First-principles data

| compound | space group | system | functional | remark | result | observed |
|---|---|---|---|---|---|---|
| orthorhombic W3GeSi5 | Imm2, orthorhombic | +1.6% (001) biaxial strain, out-of-plane dimension fixed | PBE | doubtful | average DOS within approximately ±0.2 eV of the Fermi level 0.111 states/eV per atom | - |
| Pd5PbSi | R3m | - | PBE | - | average DOS within approximately ±0.2 eV of the Fermi level 0.510 states/eV per atom | - |
| tetragonal NbVO4 | P-4m2, tetragonal | - | MS2 | - | average DOS within approximately ±0.2 eV of the Fermi level 0.075 states/eV per atom; spin polarisation near the Fermi level 70.84 %; largest atomic spin magnetic moment 1.760 Bohr magnetons | - |
| trigonal Nb2BiSbS4 | P-3m1, trigonal | constrained to the BiNb2AsS4 lattice | revPBE | doubtful | average DOS within approximately ±0.2 eV of the Fermi level 0.211 states/eV per atom | - |
| L11 CuPt | R-3m, rhombohedral | - | PBE | doubtful | average DOS within approximately ±0.2 eV of the Fermi level 0.413 states/eV per atom | - |
| Hf2Ta3C5 | R-3m | -1% biaxial strain in the (0001) plane | PBEsol | - | average DOS within approximately ±0.2 eV of the Fermi level 0.264 states/eV per atom; strain energy Es 4.578 meV atom⁻¹; average in-plane stress (tensile positive) -6.500 GPa | - |
| CdZnO2 | P4/mmm | - | r2SCAN | doubtful | average DOS within approximately ±0.2 eV of the Fermi level 0.018 states/eV per atom | - |
| monoclinic Si4C | Cm, monoclinic | (0001) biaxial strain, ε = +0.5% | PBEsol | - | average DOS within approximately ±0.2 eV of the Fermi level 0.136 states/eV per atom; strain energy Es 0.317 meV atom⁻¹; average in-plane stress (tensile positive) 0.860 GPa | - |
| ZrNb2N3 | I4/mmm | on the lattice of TiNb2N3 | PBEsol | - | average DOS within approximately ±0.2 eV of the Fermi level 0.400 states/eV per atom | - |
| orthorhombic PtCo2Fe | Pmm2, orthorhombic | - | LDA (VWN) | - | average DOS within approximately ±0.2 eV of the Fermi level 0.978 states/eV per atom; spin polarisation near the Fermi level -45.37 %; largest atomic spin magnetic moment 2.669 Bohr magnetons | - |
| WMoN2 | Imm2 | +1% uniaxial strain along [100] | r2SCAN | doubtful: the average over energy may be far from the value at the Fermi level itself, and can even change the other way | average DOS within approximately ±0.2 eV of the Fermi level 0.410 states/eV per atom | - |
| PtNi3 | Pmmm | - | LDA | - | average DOS within approximately ±0.2 eV of the Fermi level 1.678 states/eV per atom; spin polarisation near the Fermi level -62.56 %; largest atomic spin magnetic moment 0.669 Bohr magnetons | - |
| rhombohedral AgNi | R-3m, rhombohedral | - | r2SCAN | doubtful | average DOS within approximately ±0.2 eV of the Fermi level 0.874 states/eV per atom; spin polarisation near the Fermi level -63.32 % | - |
| CoPt2Ni | Cmmm | +2% biaxial strain in the (010) plane | PBEsol | - | average DOS within approximately ±0.2 eV of the Fermi level 1.245 states/eV per atom; average Fermi velocity 2.947 10⁵ m/s; spin polarisation near the Fermi level -64.62 %; largest atomic spin magnetic moment 2.017 Bohr magnetons; strain energy Es 9.596 meV atom⁻¹; average in-plane stress (tensile positive) 6.060 GPa | - |
| tetragonal In2TeSe | P4/mmm, tetragonal | - | r2SCAN | doubtful: the k-mesh, or the interpolation on it, may be too coarse | average DOS within approximately ±0.2 eV of the Fermi level 0.476 states/eV per atom; average Fermi velocity 6.843 10⁵ m/s | - |
| TiSi | Cmmm | -1.5% biaxial strain in the (001) plane | LDA | - | average DOS within approximately ±0.2 eV of the Fermi level 0.498 states/eV per atom; strain energy Es 4.315 meV atom⁻¹; average in-plane stress (tensile positive) -3.527 GPa | - |
| alpha-nickel monosulfide | - | - | LDA | - | average DOS within approximately ±0.2 eV of the Fermi level 0.619 states/eV per atom; average Fermi velocity 3.696 10⁵ m/s | - |
| δ2-molybdenum mononitride | - | (0001) biaxial strain, ε = +0.5% | r2SCAN | - | average DOS within approximately ±0.2 eV of the Fermi level 0.439 states/eV per atom; average Fermi velocity 7.306 10⁵ m/s | - |
| tetragonal PbLi2NAs | P4/mmm, tetragonal | (001) biaxial strain, ε = +0.5% | optB88-vdW | - | average DOS within approximately ±0.2 eV of the Fermi level 0.658 states/eV per atom; strain energy Es 0.373 meV atom⁻¹; average in-plane stress (tensile positive) 0.707 GPa | - |
| InAlAsSb | R3m | - | PBE | doubtful | average DOS within approximately ±0.2 eV of the Fermi level 0.040 states/eV per atom | - |
| cubic molybdenum | Im-3m, cubic | - | LDA | - | average DOS within approximately ±0.2 eV of the Fermi level 0.622 states/eV per atom; average Fermi velocity 8.049 10⁵ m/s | - |
| Cd3Zn2O5 | I4/mmm | - | LDA | doubtful | average DOS within approximately ±0.2 eV of the Fermi level 0.039 states/eV per atom | - |
| tetragonal NbTiSr2O6 | P4/mmm, tetragonal | - | PBE | - | average DOS within approximately ±0.2 eV of the Fermi level 0.192 states/eV per atom | - |
| trigonal NbTa3C2N2 | P3m1, trigonal | - | LDA | - | average DOS within approximately ±0.2 eV of the Fermi level 0.604 states/eV per atom | - |
| tetragonal TiMoTe4 | P4/mmm, tetragonal | - | r2SCAN | - | average DOS within approximately ±0.2 eV of the Fermi level 0.489 states/eV per atom; spin polarisation near the Fermi level 33.40 %; largest atomic spin magnetic moment 1.856 Bohr magnetons | - |
| monoclinic MoVNbSc | Pm, monoclinic | - | r²SCAN+rVV10 | - | average DOS within approximately ±0.2 eV of the Fermi level 1.143 states/eV per atom; average Fermi velocity 2.945 10⁵ m/s | - |
| orthorhombic CuNi | Cmmm, orthorhombic | - | r2SCAN | doubtful | average DOS within approximately ±0.2 eV of the Fermi level 0.846 states/eV per atom | - |
| tetragonal Hg5CdSb4 | P-42m, tetragonal | - | LDA | doubtful | average DOS within approximately ±0.2 eV of the Fermi level 0.429 states/eV per atom | - |
| WC-type molybdenum monocarbide | - | - | r2SCAN | - | average DOS within approximately ±0.2 eV of the Fermi level 0.197 states/eV per atom; average Fermi velocity 5.836 10⁵ m/s | - |
| WC-type niobium mononitride | - | at 12 GPa | AM05 | - | average DOS within approximately ±0.2 eV of the Fermi level 0.119 states/eV per atom; intraband plasma frequency ωp (isotropic average) 1.800 eV; Drude plasma energy ħω_p along the c axis 1.600 eV; orientationally averaged ρλ figure of merit 51.82 10⁻¹⁶ Ω m²; in-plane ρ0 × λ (⊥ c) 47.53 10⁻¹⁶ Ω m²; bulk resistivity × MFP, c direction 63.24 10⁻¹⁶ Ω m² | NbN (Fm-3m): plasma energy = 9.15 eV (film, Drude-Lorentz fit to a published dielectric function), plasma energy = 8.89 eV (film, Drude-Lorentz fit to a published dielectric function) |
| rhombohedral PbBi | R-3m, rhombohedral | - | LDA | doubtful | average DOS within approximately ±0.2 eV of the Fermi level 0.657 states/eV per atom | - |
| WNbSi4 | P4/mmm | - | PBE | - | average DOS within approximately ±0.2 eV of the Fermi level 0.237 states/eV per atom | - |